1. SnS2, sheet, +1.5% biaxial strain in its plane: DFT-PBEsol theoretical direct gap E_g,dir 1.776 eV
2. triclinic As₂S₃ (arsenic trisulfide) (space group P1̄): DFT (LDA) theoretical direct gap E_g,dir 1.669 eV; vs observed: As2S3 (phase not stated): smallest direct gap = 2.8 eV (single crystal, absorption)
3. K2SnCl6 (space group P21/c): HSE06@PBE theoretical direct gap E_g,dir 4.223 eV
4. Mo2SeS3 (space group P3m1), +0.8% biaxial strain in the (0001) plane: rev-vdW-DF2 theoretical direct gap E_g,dir 1.191 eV
5. wurtzite AlAs (space group P63mc): RPBE theoretical direct gap E_g,dir 1.692 eV; vs observed: AlAs (F-43m): smallest direct gap = 3.0 eV (300 K)
6. tetragonal perovskite lead titanate, at 4 GPa: GW (G₀W₀@PBE) theoretical direct gap E_g,dir 3.776 eV
7. GeSi3 (space group P3m1), -1.5% biaxial strain in the (0001) plane: HSE06@PBE theoretical direct gap E_g,dir 1.460 eV
8. B2 rubidium chloride, +1.2% uniaxial strain along [110]: RPBE theoretical direct gap E_g,dir 4.877 eV; vs observed: unstrained RbCl (rocksalt, Fm-3m): band gap = 8.2 eV (80 K, direct, Γ15(3/2)-Γ1 interband threshold, optical absorption)
9. MoSSe (space group P63mc), -0.8% uniaxial strain along [1-100]: PBE+D3(BJ) theoretical direct gap E_g,dir 1.627 eV
10. trigonal AlNO₄ (space group P3₁21), +1.5% shear strain between [0001] and [1-100]: PBE0@PBE theoretical direct gap E_g,dir 8.771 eV
11. K2TaNbO6 (space group P-31c): HSE06@PBE theoretical direct gap E_g,dir 5.819 eV
12. cubic Zn₄SnSiO₈ (space group F4̄3m), +3.6% shear strain between [110] and [001]: HSEsol theoretical direct gap E_g,dir 3.186 eV
13. α-tin monoxide: DFT (LDA) (remark: doubtful: the gap is so narrow that the bands may be crossed or inverted) theoretical direct gap E_g,dir 1.857 eV; vs observed: smallest direct gap = 2.27 eV
14. monoclinic Cd₄SSeTe₂ (space group Pm), +0.5% uniaxial strain along [010]: DFT-HSE06 theoretical direct gap E_g,dir 0.680 eV
15. monoclinic C₃Si₃N₈ (space group Pm): HSE06@PBE theoretical direct gap E_g,dir 3.838 eV
16. rhombohedral silver bismuth selenide: DFT-PBEsol (remark: doubtful: the gap is so narrow that the bands may be crossed or inverted) theoretical direct gap E_g,dir 0.809 eV
17. hexagonal LiFeN (space group P6₃mc), +1.5% uniaxial strain along [0001], other dimensions held: DFT-HSE06 theoretical direct gap E_g,dir 1.507 eV
18. rhombohedral RbLiTa₂O₆ (space group R32), on the lattice of KLiTa2O6: HSE06@PBE theoretical direct gap E_g,dir 4.274 eV
19. rhombohedral Y₂InGaO₆ (space group R3), at 4 GPa: PBE0@PBE theoretical direct gap E_g,dir 5.471 eV
20. chalcopyrite cadmium germanium phosphide: HSE06@PBE theoretical direct gap E_g,dir 1.551 eV; vs observed: band gap = 1.8 eV (0 K)
21. orthorhombic In₂GaSb₃ (space group Imm2), +3.6% uniaxial strain along [100]: DFT-HSE06 theoretical direct gap E_g,dir 0.337 eV
22. trigonal InGa₅P₅As (space group P3m1): DFT-r2SCAN theoretical direct gap E_g,dir 1.178 eV
23. BC2N (space group P2221), -0.8% biaxial strain in the (010) plane: GW (G₀W₀@PBEsol) theoretical direct gap E_g,dir 3.541 eV
24. trigonal Mg₂STe (space group P3m1): PBE0@PBE theoretical direct gap E_g,dir 3.039 eV
25. trigonal GaInP₂ (space group P3m1): HSE03 theoretical direct gap E_g,dir 1.308 eV; vs observed: GaInP2 (alloy, F-43m): band gap = 1.9 eV (295 K)
26. cubic GeTe (space group Fm-3m): DFT-HSE06 (remark: doubtful: the step to a band edge, which was taken from another method's bands, may not hold here) theoretical direct gap E_g,dir 0.311 eV
27. HfTiSe₄, isolated sheet: DFT-r2SCAN (remark: doubtful: the gap is so narrow that the bands may be crossed or inverted) theoretical direct gap E_g,dir 0.035 eV
28. GeO2 (space group Pa-3), on the lattice of RuO2: DFT-HSE06 theoretical direct gap E_g,dir 1.955 eV; vs observed: unstrained GeO2 (rutile, P42/mnm): band gap = 4.68 eV
29. trigonal Cd₃S₂Se (space group P3m1): HSE06@PBE theoretical direct gap E_g,dir 1.579 eV
30. rhombohedral MgTiO₃ (magnesium titanate) (space group R3m): GW (G₀W₀@PBE) theoretical direct gap E_g,dir 4.346 eV; vs observed: MgTiO3 (geikielite, R-3): band gap = 3.7 eV
31. monoclinic TiSi₃O₈ (space group C2): RPBE theoretical direct gap E_g,dir 4.262 eV
32. trigonal Ca₂BiCl (space group P3m1), on the lattice of Ca2SbCl: GLLB-SC theoretical direct gap E_g,dir 2.281 eV